MnTe (space group P63/mmc, no. 194) (pressure: 2 GPa) was studied in r²SCAN, where its largest local magnetic moment (spin contribution) equals 4.009 μB. Experimentally, MnTe (P63/mmc) has an ordered moment of 4.62 μB (for Mn, at 2 K, by neutron diffraction, on a single crystal).

Within r²SCAN, LaV3O9 (space group P21/m, no. 11) is found to have a largest local magnetic moment (spin contribution) of 0.000 μB.

Within r²SCAN, Sr7Ni2MnO12 (space group C2, no. 5) is found to have a largest local magnetic moment (spin contribution) of 3.690 μB.

Li2CoTi3O8 (space group R-3m) was studied in PBE+U, where its largest local magnetic moment (spin contribution) equals 2.680 μB.